{"formula": "Ce2ZrO6", "sg": "P-3m1, #164", "xc": "HSE06", "computed electronic band gap [eV]": 3.39}
{"formula": "Ti2Mo2Mn", "sg": "R-3m, #166", "case": "compare: elements", "xc": "PBEsol", "PBEsol equilibrium volume [Å^3/atom]": 14.35, "energy of formation ΔEf (GGA-PBEsol) [eV atom⁻¹]": -0.172, "PBEsol max. site moment [Bohr magnetons]": 0.00}
{"formula": "Nb9C3P5SBr", "sg": "P3m1, #156", "case": "(0001) face", "xc": "r²SCAN+D4", "surface energy [J/m^2]": 0.23}
{"formula": "V2W8Mo2O35", "sg": "C2, #5", "xc": "r²SCAN+rVV10", "ΔHf [eV atom⁻¹]": -2.28}
{"formula": "Sc6(CN2)3N4", "sg": "C2/m, #12", "xc": "r²SCAN", "incompressibility [GPa]": 130}
{"formula": "Fe2RuHg", "sg": "P42/mcm, #132", "xc": "r²SCAN", "incompressibility [GPa]": 143}
{"formula": "MnNi2Pt3", "sg": "Cmmm, #65", "xc": "r²SCAN", "largest atomic magnetic moment [Bohr magnetons]": 3.93, "μ_0M_s [T]": 0.95, "abs((N_↑ − N_↓)/(N_↑ + N_↓)) at EF [%]": 33, "E(lowest non-FM order) − E(FM) [meV per magnetic atom]": 37}
{"formula": "La4NiO8", "sg": "Cmmm, #65", "case": "(110) face", "xc": "r²SCAN+U", "CO adsorption energy (ΔE_ads) at a cationic metal or metalloid center [eV]": -0.39}
{"formula": "YMo3O6", "sg": "P-1, #2", "xc": "r²SCAN", "magnetization M [μB per atom]": 0.00}
{"formula": "Na2Ca11Mg21Ga2O36", "sg": "P-3m1, #164", "xc": "PBE0", "V/N [Å^3/atom]": 10.7}
{"formula": "CuVS3", "sg": "Pnma, #62", "case": "(001) face", "xc": "r²SCAN", "ionization energy [eV]": 5.87}
{"formula": "Cs2LiAlAs2", "sg": "Pmmn, #59", "xc": "HSE06", "computed minimum vertical gap between the valence and conduction bands [eV]": 0.96}
{"formula": "CsSc3S4", "sg": "R-3m, #166", "xc": "r²SCAN+rVV10", "incompressibility [GPa]": 73}
{"formula": "TiTaW3Cd", "sg": "P4/nmm, #129", "xc": "r²SCAN", "V/N [Å^3/atom]": 17.1}
{"formula": "In2Se3", "sg": "R3m, #160", "xc": "r²SCAN+rVV10", "ΔHf [eV atom⁻¹]": -0.68, "measured": "formation enthalpy = -275.8 kJ/mol (recommended value from an assessment of experiments)"}
{"formula": "Zr2Ta2C3N", "sg": "R-3m, #166", "xc": "r²SCAN", "V/N [Å^3/atom]": 11.8}
{"formula": "NaSiBO4", "sg": "Cc, #9", "xc": "HSE06", "computed minimum vertical gap between the valence and conduction bands [eV]": 7.22}
{"formula": "hexagonal GaTe", "sg": "P63/mmc, #194", "xc": "r²SCAN+rVV10", "density [g/cm^3]": 5.38, "E_compound − E_competing phases [meV/atom]": -83, "atomization energy per atom [eV atom⁻¹]": 3.18, "measured": "GaTe (monoclinic, C2/m): density = 5.44 g/cm³"}
{"formula": "VRuSi", "sg": "Pnma, #62", "xc": "r²SCAN", "V/N [Å^3/atom]": 13.7}
{"formula": "Sr15Be(O2)16", "sg": "Cm, #8", "xc": "r²SCAN0", "ΔHf [eV atom⁻¹]": -2.00}
{"formula": "AgCuReCl6", "sg": "R-3, #148", "xc": "r²SCAN+rVV10", "largest atomic magnetic moment [Bohr magnetons]": 1.73, "μ_0M_s [T]": 0.00, "E(lowest non-FM order) − E(FM) [meV per magnetic atom]": -21}
{"formula": "NaNi2AlO6", "sg": "Cc, #9", "xc": "r²SCAN+U+rVV10", "magnetization M [μB per atom]": 0.00}
{"formula": "Pt3Sn4Se4", "sg": "P1, #1", "xc": "r²SCAN+rVV10", "ΔHf [eV atom⁻¹]": -0.60}
{"formula": "monoclinic RhBi2", "xc": "r²SCAN", "ΔHf [eV atom⁻¹]": -0.22}
{"formula": "Ba2ZnAlF9", "sg": "Pnma", "xc": "G0W0 with spin-orbit coupling", "computed electronic band gap [eV]": 10.39}
{"formula": "LuZnGaO4", "sg": "P4122, #91", "case": "(110) face", "xc": "r²SCAN", "surface energy [J/m^2]": 1.12}
{"formula": "Cu2O", "sg": "Fd-3m, #227", "xc": "r²SCAN", "magnetization M [μB per atom]": 0.00}
{"formula": "K4Ba4Bi4HfSn3O24", "sg": "I4mm, #107", "xc": "r²SCAN", "modulus of rigidity [GPa]": 89, "elastic modulus (E) [GPa]": 219}
{"formula": "Na4SnSe4", "sg": "P-421c", "case": "(102) surface", "xc": "r²SCAN+rVV10", "surface energy [J/m^2]": 0.42}
{"formula": "PbIn6Hf(BO3)8", "sg": "R-3, #148", "case": "(01-12) face", "xc": "r²SCAN", "surface energy [J/m^2]": 0.87}
{"formula": "Li4Au", "sg": "I4/m, #87", "xc": "r²SCAN+rVV10", "magnetization M [μB per atom]": 0.00}
{"formula": "HfZr2TaC2N2", "sg": "Cmmm, #65", "xc": "r²SCAN", "V/N [Å^3/atom]": 11.9}